Within GGA-PBE, rhombohedral SrMgSeTe (space group R3m, rhombohedral) (on the lattice of BaMgSeTe) is found to have a calculated lowest direct band-gap energy E$_{dir}$ of 1.494 eV.

When unstrained SiC (27-layer polytype, R3m) is measured, the volume is 10.34 Å³/atom (diffraction). Within EDIP (force field), 4H-SiC (-0.8% biaxial strain in the (11-20) plane) is found to have a mean atomic volume of 10.3 A^3/atom.